Simulation summary

B20 RuGe (P2_13, No. 198) (+1% (111) biaxial strain) was studied in HSE (remark: doubtful: the step to a band edge, which was taken from another method's bands, may not hold here), where its calculated bandgap equals 0.6 eV. Measurements on unstrained RuGe (B20 cubic, P213) find a band gap of 0.15 eV (ceramic, electrical resistivity).